Calculated properties

Sn3P4 (space group P-43m) | HSE06 | calculated minimum vertical band gap: 1.571 eV | reciprocal of the direction-averaged inverse hole effective mass: 0.395 m_e
MgPbZn4Te6 (space group P3m1) | HSE06 | calculated minimum vertical band gap: 1.760 eV
K2S5 (potassium pentasulfide) (space group C2/m) | HSE06 | calculated minimum vertical band gap: 2.391 eV
KPb2F5 (space group I4/mmm) | HSE06 | calculated minimum vertical band gap: 5.068 eV
GaBPAs (space group R3m), +1.2% biaxial strain in the (0001) plane | HSE06 | calculated minimum vertical band gap: 1.867 eV | E_strain: 3.596 meV per atom | avg. in-plane stress (+ = tension): 2.845 GPa
Ca2HgO2I2 (space group C2/m), on the lattice of Ca2HgO2Br2 | HSE06 | calculated minimum vertical band gap: 3.866 eV
MgCdHfO4 (space group Imma) | GW (G0W0 from r²SCAN) | calculated minimum vertical band gap: 4.483 eV
ScBi3Se4Te2 (space group Cm) | rev-vdW-DF2 | calculated minimum vertical band gap: 0.559 eV
HfSnO4 (space group Pmn2_1), +3% uniaxial strain along [001], other dimensions held | HSE06@PBE | calculated minimum vertical band gap: 3.817 eV
Ti2SnPtS8 (space group P2/m) | HSE06+D3(BJ) | calculated minimum vertical band gap: 1.260 eV
ZnGaF5 (space group Immm) | SCAN0 | calculated minimum vertical band gap: 7.909 eV
PbSiO4 (space group F-43m), on the lattice of SnSiO4 | HSE06 | calculated minimum vertical band gap: 3.943 eV
CsCu2P (space group I4_1/amd) | HSE06 | calculated minimum vertical band gap: 2.104 eV
SO2 (sulfur dioxide) (space group Aea2), +1.6% uniaxial strain along [100] | B1WC | calculated minimum vertical band gap: 5.010 eV | median optical transition energy E_med: 11.22 eV
PbZrSi2O7 (space group C2), on the lattice of CaZrSi2O7 | HSE06 | calculated minimum vertical band gap: 5.001 eV
In3Al2P5 (space group R3m) | optB88-vdW | calculated minimum vertical band gap: 1.455 eV [measured: In3Al2P5 (alloy, P63mc): band gap = 2.23 eV (nanostructure, 300 K, photoluminescence)]
CsCl-type magnesium oxide, at 8 GPa | PBEsol | calculated minimum vertical band gap: 3.997 eV [measured: MgO (Fm-3m) at ambient pressure: band gap = 7.8 eV (direct)]
Ge2Bi2S5, sheet, on the lattice of Ge2Bi2Se5 | GW (G0W0 from r²SCAN) | calculated minimum vertical band gap: 1.174 eV
ordered In0.125Ga0.875Se0.625S0.375 (space group P3m1), at 4.5 GPa | PBE0 | calculated minimum vertical band gap: 2.529 eV
Gd2S3-type yttrium oxide, -3% uniaxial strain along [010] | HSE06 | calculated minimum vertical band gap: 4.284 eV | E_strain: 12.01 meV per atom | applied uniaxial stress (σ > 0 for tension): -9.982 GPa [measured: unstrained Y2O3 (Ia-3): band gap = 5.6 eV (approximate)]
ZnAl2O4 spinel (space group Fd-3m), +2.4% biaxial strain in the (111) plane | HSE06 | calculated minimum vertical band gap: 5.425 eV | reciprocal of the direction-averaged inverse hole effective mass: 0.901 m_e | E_strain: 15.12 meV per atom | avg. in-plane stress (+ = tension): 10.39 GPa
SiTe (space group C2), +1% uniaxial strain along [100] | rVV10 (remark: doubtful: the gap is so narrow that the bands may be crossed or inverted) | calculated minimum vertical band gap: 0.338 eV
Ga3Al2P4Sb (space group Imm2), +3% biaxial strain in the (001) plane | MN15 | calculated minimum vertical band gap: 2.737 eV
AgPbSeF (space group P4/nmm), +2% biaxial strain in the (001) plane, other dimensions held | HSE06 | calculated minimum vertical band gap: 2.309 eV | E_strain: 6.121 meV per atom | avg. in-plane stress (+ = tension): 2.583 GPa